Calculations on BiTlS₂ (space group #166) (+0.75% (0001) biaxial strain) with PET-OMat-S (machine-learned potential) yield a softest optical mode frequency at q = 0 (negative if unstable) of 36.91 1/cm.
Calculations on AlScIn₂O₆ (space group #123) with SevenNet-l3i5 (machine-learned potential) yield a softest optical mode frequency at q = 0 (negative if unstable) of -272.3 1/cm.
With DFT (PBE), we obtain for TaZrN₂ (space group #187) (uniaxially strained by -1.5% along [112̄0]) a density of states within about 0.2 eV of the Fermi energy of 0.356 states/eV per atom, an average electron speed at the Fermi level of 4.472 10⁵ m/s, an E_strained − E_unstrained of 3.640 meV/atom and a uniaxial stress σ (positive in tension) of -7.055 GPa.
With TPSS, we obtain for HfSnSi₂O₈ (space group #6) a mh* (harmonic average over directions) of 1.670 m₀.
With WC, we obtain for zinc-blende AlN (under an applied pressure of 3 GPa) a V/N of 10.3 Å³ per atom. In experiments on AlN (P63mc) at ambient pressure, the volume is 10.43 Å³/atom (diffraction).
Calculations on Sn2PtS5Se (space group P3m1) with PET-OMat-S+D3(BJ) (machine-learned potential) yield a heat of formation of -0.48 eV per atom.
With DFT (PBEsol), we obtain for γ-Fe₂SiO₄ (at the lattice parameters of Pd₂SiO₄) a total magnetic moment per atom of 1.14 Bohr magnetons per atom.
Calculations on MoSSe (space group P3m1) (+0.5% biaxial strain in the (0001) plane) with PBE+D3(BJ) yield a V/N of 18.6 Å³ per atom.
With DFT (PBE), we obtain for SiGe (space group #187) (+0.8% (0001) biaxial strain) an E_strained − E_unstrained of 1.654 meV/atom and an average in-plane normal stress (+ tensile, − compressive) of 1.479 GPa.
With r2SCAN meta-GGA, we obtain for AuPd (space group #166) (+1.5% (101̄0) biaxial strain) a density of states within about 0.2 eV of the Fermi energy of 0.570 states/eV per atom and an average electron speed at the Fermi level of 5.606 10⁵ m/s.
Calculations on rock-salt ZrC (space group Fm-3m) (+4.5% uniaxial strain along [001]) with PET-MAD-S 1.6 (machine-learned potential) (remark: without LO-TO splitting) yield a highest-frequency Γ mode without LO–TO splitting of 421 1/cm. Experimentally, unstrained ZrC (Fm-3m) has a zone-centre TO phonon of 13 THz (zone-centre optical mode, TO and LO not distinguished).
Calculations on Ti5MoAl10 (space group P4mm) with PET-OMat-S (machine-learned potential) yield a G_Hill of 68.84 GPa, an isotropic Young's modulus in the Voigt–Reuss–Hill (VRH) scheme of 171.4 GPa, an elastic constant C11 of 163.9 GPa, an elastic constant C12 of 99.00 GPa, an elastic constant C13 of 73.00 GPa and an elastic constant C33 of 190.1 GPa.
With PW91, we obtain for HgZn5S5Te (space group P3m1) a calculated band gap of 0.00 eV.
With PBEsol0, we obtain for CdHg₄SeTe₄ (space group #160) (at the lattice parameters of Hg₄ZnSeTe₄) a calculated band gap of 0.54 eV.
With DFT (PBEsol), we obtain for NiAs-type TiAs (space group #194) a V/N of 17.1 Å³ per atom.
Calculations on rock-salt TiN with GFN1-xTB (tight binding) yield a V/N of 9.2 Å³ per atom. Measurements on it find a volume of 9.49 Å³/atom (diffraction).